Computed values

Formula & Symmetry & System & Method & Remark & Result & measured \\
\hline
TiTaAl4 & Amm2 & Sn substituting for Al (site 4 of 4), 1 in 24 & DFT-PBEsol & - & lattice constant a 3.978 Å; lattice constant b 3.917 Å; lattice constant c 12.21 Å; mean distance from the doped site to its 12 nearest neighbours 2.889 Å; change in volume per atom 1.174 % & - \\
MnFe6Co & P4/mmm & Pd substituting for Co, 1 in 4 & DFT-PBE & - & lattice constant a 5.707 Å; lattice constant c 2.840 Å; mean distance from the doped site to its 8 nearest neighbours 2.546 Å; change in volume per atom 1.619 % & - \\
PtPdSi$_{2}$ & No. 11 & - & DFT-PBE & - & lattice constant a 5.617 Å; lattice constant b 3.586 Å; lattice constant c 6.046 Å; density 9.754 g/cm³; mean distance to the nearest neighbour 2.445 Å; β of the conventional cell 90.15 ° & - \\
GeSc$_{2}$Te$_{4}$ & No. 119 & - & DFT-PBE & - & lattice constant a 5.902 Å; lattice constant c 11.72 Å; density 5.474 g/cm³; mean distance to the nearest neighbour 2.910 Å; shortest distance between two atoms 2.881 Å & - \\
GaAl$_{2}$Sb$_{3}$ & No. 156 & - & DFT-PBE & - & lattice constant a 4.404 Å; lattice constant c 10.78 Å; density 4.485 g/cm³; mean distance to the nearest neighbour 2.695 Å; shortest distance between two atoms 2.691 Å & - \\
Mn$_{2}$PtNi$_{5}$ & No. 123 & Cu$_{Ni}$ (next to 4 Mn and 8 Ni), 5% Cu & DFT-r2SCAN & - & lattice constant a 3.649 Å; lattice constant c 7.172 Å; mean distance from the doped site to its 12 nearest neighbours 2.542 Å; change in volume per atom 0.319 % & - \\
YSi2NbO8 & I-4m2 & - & DFT-PBE & - & lattice constant a 6.734 Å; lattice constant c 5.987 Å & - \\
3R-ZnIn$_{2}$S$_{4}$ & - & - & PBE+D3(BJ) & - & lattice constant a 3.884 Å; lattice constant c 36.50 Å & a = 3.85, c = 37.06 Å (triply primitive hexagonal cell) \\
WAlBi & No. 107 & - & DFT-PBE & - & lattice constant a 3.523 Å; lattice constant c 9.154 Å; density 12.27 g/cm³; mean distance to the nearest neighbour 2.804 Å; mean distance from Bi to its 10 nearest neighbours 2.981 Å & - \\
In$_{3}$PAs$_{2}$ & No. 44 & Ge$_{In}$ (next to 2 As and 2 P), 6.67% Ge & DFT-r2SCAN & - & lattice constant a 4.260 Å; lattice constant b 12.82 Å; lattice constant c 6.025 Å; mean distance from the doped site to its 4 nearest neighbours 2.499 Å; change in volume per atom -0.414 % & - \\
CuSn3O4 & P4mm & Li substituting for Cu, 1 in 4 & rev-vdW-DF2 & - & lattice constant a 3.837 Å; lattice constant c 9.014 Å; mean distance from the doped site to its 4 nearest neighbours 2.024 Å; change in volume per atom -0.497 % & - \\
Ge$_{3}$Si$_{5}$ & No. 156 & Ga$_{Ge}$ (site 3 of 3), 1 in 12 & DFT-PBE & - & lattice constant a 3.922 Å; lattice constant c 13.02 Å; mean distance from the doped site to its 4 nearest neighbours 2.421 Å; change in volume per atom 0.103 % & - \\
Ti$_{3}$Cr$_{3}$Al$_{2}$C$_{4}$ & No. 156 & Nb$_{Ti}$ (site 3 of 3), 11.1% Nb & DFT-PBE & - & lattice constant a 3.005 Å; lattice constant c 17.87 Å; mean distance from the doped site to its 6 nearest neighbours 2.205 Å; change in volume per atom 0.600 % & - \\
MgGeN$_{2}$ & No. 156 & In$_{Ge}$, under +2% of biaxial strain in the (0001) plane (on the ordered crystal's own axes), 1 in 9 & DFT-PBEsol & - & lattice constant a 3.273 Å; lattice constant c 5.363 Å; mean distance from the doped site to its nearest neighbour 2.056 Å; change in volume per atom 0.883 % & - \\
Fe$_{2}$CoNiB$_{2}$ & No. 42 & - & DFT-PBEsol & - & lattice constant a 4.149 Å; lattice constant b 6.930 Å; lattice constant c 7.131 Å; density 8.130 g/cm³; mean distance to the nearest neighbour 2.108 Å; shortest distance between two atoms 2.074 Å & - \\
TiTaC$_{2}$ & No. 166 & - & DFT-r2SCAN & - & lattice constant a 3.118 Å; lattice constant c 15.23 Å & - \\
WN & No. 186 & Sb$_{W}$, 1 in 18 & DFT-PBEsol & - & lattice constant a 2.905 Å; lattice constant c 6.434 Å; mean distance from the doped site to its 4 nearest neighbours 2.446 Å; change in volume per atom 1.826 % & - \\
Hg$_{6}$Si$_{2}$O$_{7}$ & No. 12 & - & DFT-PBEsol & - & lattice constant a 11.84 Å; lattice constant b 7.596 Å; lattice constant c 6.026 Å; β of the conventional cell 111.2 ° & a = 11.755, b = 7.678, c = 5.991 Å (single crystal, single-crystal X-ray diffraction, on the paper's own axes) \\
Heusler TiFe$_{2}$Sn & No. 225 & - & DFT-PBEsol & - & lattice constant a 5.968 Å; density 8.696 g/cm³; mean distance to the nearest neighbour 2.584 Å; shortest distance between two atoms 2.584 Å & a = 6.063 Å (powder, 295 K) \\
GaAlAsSb & P3m1 & O substituting for As (next to 4 Al), 12.5% O & DFT-PBE & - & lattice constant a 4.222 Å; lattice constant c 13.62 Å; mean distance from the doped site to its 4 nearest neighbours 2.331 Å; change in volume per atom -1.547 % & - \\
Mo$_{2}$SSe$_{2}$Te & No. 156 & - & rev-vdW-DF2 & - & lattice constant a 3.325 Å; lattice constant c 13.08 Å & - \\
ZrSnS2Se2 & Pm & - & PBE+D3(BJ) & - & lattice constant a 5.938 Å; lattice constant b 3.680 Å; lattice constant c 6.568 Å; density 4.998 g/cm³; mean distance to the nearest neighbour 2.581 Å; β of the conventional cell 91.04 ° & - \\
WMoS2Se2 & P-6m2 & - & rev-vdW-DF2 & - & lattice constant a 3.232 Å; lattice constant c 12.73 Å & - \\
YBi2SbS6 & Cm & - & PBE+D3(BJ) & - & lattice constant a 18.25 Å; lattice constant b 3.949 Å; lattice constant c 6.954 Å; β of the conventional cell 96.68 ° & - \\
Li$_{2}$Sr$_{2}$CTe & No. 31 & - & DFT-PBEsol & - & lattice constant a 4.101 Å; lattice constant b 7.497 Å; lattice constant c 8.483 Å & - \\
MoSeTe & No. 187 & Cr$_{Mo}$ (next to 3 Se and 3 Te), 8.33% Cr & rev-vdW-DF2 & doubtful & lattice constant a 3.413 Å; lattice constant c 27.09 Å; mean distance from the doped site to its 6 nearest neighbours 2.560 Å; change in volume per atom -0.511 % & - \\
ThWB$_{4}$ & No. 65 & - & DFT-r2SCAN & - & lattice constant a 7.510 Å; lattice constant b 9.654 Å; lattice constant c 3.763 Å; density 11.18 g/cm³; mean distance to the nearest neighbour 2.060 Å; mean distance from Th to its 18 nearest neighbours 2.915 Å & density 11.25 g/cm³ (X-ray density, X-ray diffraction) \\
Hf$_{2}$TiN$_{3}$ & No. 71 & - & DFT-PBEsol & - & lattice constant a 3.128 Å; lattice constant b 4.417 Å; lattice constant c 9.361 Å; density 11.48 g/cm³; mean distance to the nearest neighbour 2.194 Å; shortest distance between two atoms 2.193 Å & - \\
Ge5Si9 & R3m & Sn substituting for Ge (site 4 of 5), 1 in 15 & DFT-PBEsol & - & lattice constant a 3.912 Å; lattice constant c 67.07 Å; mean distance from the doped site to its 4 nearest neighbours 2.548 Å; change in volume per atom 1.143 % & - \\
In2AlAsSb2 & P3m1 & - & DFT-PBE & - & lattice constant a 4.479 Å; lattice constant c 11.04 Å; density 4.978 g/cm³; mean distance to the nearest neighbour 2.720 Å; shortest distance between two atoms 2.666 Å & - \\
L12 Pt$_{3}$Zn & - & - & DFT-PBEsol & - & lattice constant a 3.875 Å; density 18.57 g/cm³; mean distance to the nearest neighbour 2.740 Å; shortest distance between two atoms 2.740 Å & a = 3.893 Å (AuCu3 I type (L1_2)) \\
dolomite-type BaB$_{2}$TiO$_{6}$ & - & - & DFT-PBEsol & - & lattice constant a 5.041 Å; lattice constant c 16.33 Å & a = 5.026, c = 16.397 Å (single crystal, single-crystal X-ray diffraction) \\